r2SCAN meta-GGA run on AlScF6 (space group Fm-3m) finished: density = 2.78 g/cm³, energy above competing phases = -2 meV/atom, cohesive energy = 5.68 eV/atom
HSE06 hybrid DFT run on ThInBaTlTe5 (space group Cmc2_1) finished: calculated least direct gap = 1.54 eV
r2SCAN meta-GGA run on Ga2Pd3Ba (space group Imma) finished: density = 8.59 g/cm³, cohesive energy = 4.11 eV/atom, states at Fermi level = 0.22 per eV per atom
vdW-DF-cx run on LuTlSe2 (space group P6_3/mmc) finished: volume = 27.0 Å³ per atom
r2SCAN+U run on Fe2BrF5 (space group Imm2) finished: magnetic moment = 0.00 μB per atom
HSE06 hybrid DFT run on In2AuAgSe4 (space group Pc) finished: calculated band gap = 1.63 eV
r2SCAN+rVV10 run on BeRbAs (space group C2/m) finished: calculated least direct gap = 1.95 eV
GGA-PBE run on KWMoO6 (space group F-43m) finished: density = 5.87 g/cm³, energy above competing phases = 50 meV/atom, cohesive energy = 5.90 eV/atom, states at Fermi level = 0.17 per eV per atom
r2SCAN+rVV10 run on Y2S3 (space group Fddd) finished: magnetic moment = 0.00 μB per atom
r2SCAN meta-GGA run on KScO2 (space group R-3m) finished: density = 3.53 g/cm³, cohesive energy = 5.66 eV/atom; vs experiment: density = 3.46 g/cm³ (α-NaFeO2 type, powder)
HSE06 hybrid DFT run on Cr5Mn2O12 (space group Cc) finished: band gap by HSE06 = 1.09 eV
r2SCAN+rVV10 run on Th6Cs7ICl30 (space group R-3) finished: volume = 29.7 Å³ per atom
GGA-PBE run on Sc2AgSbTe2 (space group P3m1) finished: density = 5.63 g/cm³, energy above competing phases = 130 meV/atom, cohesive energy = 3.81 eV/atom, states at Fermi level = 0.076 per eV per atom
HSE06 hybrid DFT run on CoLaO3 (space group P-1) finished: calculated band gap = 2.39 eV; vs experiment: CoLaO3 (R-3c): band gap = 0.3 eV (at an unstated temperature, by optical conductivity)
r2SCAN meta-GGA run on C15 GdFe2 (space group Fd-3m) finished: largest atomic moment = 7.62 μB, magnetisation = 0.78 T, size of the spin polarisation at Fermi level = 60 %, lead of parallel spins over the best other order = -206 meV per magnetic atom; vs experiment: saturation magnetisation = 0.51 T (MgCu2 type, 298 K)
HSE06 hybrid DFT run on Lu2B4O9 (space group P-1) finished: calculated least direct gap = 7.78 eV, density = 6.65 g/cm³, energy above competing phases = 24 meV/atom
HSE06 hybrid DFT run on RuPS (space group P21/c) finished: calculated band gap = 1.24 eV
r2SCAN meta-GGA run on In4Rb2O7 (space group P-31m) finished: density = 6.05 g/cm³, energy above competing phases = 13 meV/atom, cohesive energy = 4.15 eV/atom; vs experiment: density = 6.04 g/cm³ (directly measured density)
r2SCAN meta-GGA run on Be3Mg2YSi3 (space group P-6m2) finished: volume = 16.1 Å³ per atom
GGA-PBE run on AgErGe (space group P-62m) finished: density = 9.41 g/cm³, energy above competing phases = -80 meV/atom, states at Fermi level = 0.13 per eV per atom
r2SCAN meta-GGA run on NiLi7N2 (space group R-3m) finished: volume = 14.1 Å³ per atom
r2SCAN+rVV10 run on Na2H4TeO6 (space group Fdd2) finished: calculated least direct gap = 3.79 eV
r2SCAN meta-GGA run on Al2NiRe (space group I4/mmm) finished: magnetic moment = 0.00 μB per atom
r2SCAN+rVV10 run on GeO (space group R3m) finished: formation energy = -0.91 eV per atom; vs experiment: GeO (phase not stated): formation enthalpy = -262 kJ/mol, or -1.36 eV/atom (298 K)